First-principles data

GeSi7 (space group R3m), In substituting for Si (site 1 of 7), 1 in 28 / PBEsol0 / calculated max. energy gap near EF: 0.328 eV / calculated energy separation between the highest filled and lowest empty states: 0.000 eV
TiO2-II (space group Pbcn), (100) surface, 6.9 Å film / DFT (LDA) / calculated energy gap: 2.5 eV [experiment: TiO2 (Pbcn): band gap = 3.18 eV (powder, nanostructure, valence-loss EELS and UV-VIS diffuse reflectance)]
TiInO3 (space group R3c) / DFT-PBE / total magnetic moment per atom: 0.1 Bohr magnetons per atom
Li2BaSi (space group Pmmn) / PW91 / average DOS within approximately ±0.2 eV of the Fermi level: 0.116 states/eV per atom
InAl2BSb4 (space group R3m), (11-20) surface plane, t_film = 4.2 Å / DFT-r2SCAN / calculated minimum direct band gap: 1.528 eV
antimony(III) sulfide (Sb2S3) (space group R-3m), 2D slab, 3 monolayers / PBEsol+D3(BJ) / calculated minimum direct band gap: 0.312 eV [experiment: bulk Sb2S3 (Pnma): smallest direct gap = 1.72 eV (single crystal, direct, optical absorption)]
InGa2Sb3 (space group I-4m2) / PET-MAD-S 1.6 (machine-learned potential) (remark: without LO-TO splitting) / highest-frequency Γ mode without LO–TO splitting: 212 cm^-1
HfZrN2 (space group P-6m2) / DFT-PBEsol / volume per atom: 12 Å3/atom
InSb3Te6 (space group Pm) / PET-OMAD-S+D3(BJ) (machine-learned potential) (remark: without LO-TO splitting) / highest-frequency Γ mode without LO–TO splitting: 164 cm^-1
ordered Ge0.5SiSn0.5C (space group P3m1), N_C (site 4 of 4), 1 in every 12 substituted / DFT-r2SCAN / substitution energy: 0.0 eV
Ge3CSi4O16 (space group C2) / HSE06@PBE / calculated energy gap: 6.2 eV
Ga2S2Te (space group I41md), (100) surface plane, t_film = 7.2 Å / r²SCAN+rVV10 / IP: 5.6 eV